Compound & Symmetry & System & Theory & Result & experiment \\
\hline
SnHgSe & P4/nmm & - & HSE06 & computed band gap 0.00 eV & - \\
Lu2ScInN & P4/mmm & on the lattice of Y2ScInN & PET-OMat-S (machine-learned potential) & elastic constant C44 71.77 GPa; Poisson's ratio (Hill average) 0.176; longitudinal speed of sound in a polycrystal 4.372 km/s; transverse speed of sound in a polycrystal 2.741 km/s; elastic Debye temperature 326.1 K & - \\
GaInNiTe$_{4}$ & I$\bar{4}$ & - & PBEsol & density 6.202 g/cm³; mean distance to the nearest neighbour 2.535 Å; lattice constant a 5.824 Å; lattice constant c 11.90 Å; mean distance from the Ni site to its 4 nearest neighbours 2.453 Å & - \\
ordered Ga$_{0.25}$Al$_{0.75}$P$_{0.5}$Sb$_{0.5}$ & Cm & (001) in-plane biaxial strain of +3% & PET-OMat-S (machine-learned potential) & energy relative to the unstrained cell 14.82 meV/atom; mean in-plane stress, positive in tension 3.053 GPa & - \\
Sn$_{3}$VSe$_{8}$ & P$\bar{3}$m1 & (0001) in-plane biaxial strain of -2.25% & rMGGAC & magnetic moment 0.08 μB/atom & - \\
Hf2Cu2GeSiAs2 & P-4m2 & - & r2SCAN & computed band gap 0.00 eV & - \\
rock-salt InAs & Fm-3m & - & GFN1-xTB (tight binding) & volume 19.5 Å³/atom & InAs (F-43m): volume = 27.79 Å³/atom (diffraction) \\
Ta$_{3}$NaK$_{2}$O$_{9}$ & P$\bar{3}$m1 & - & HSE06 & computed smallest direct gap 3.797 eV & - \\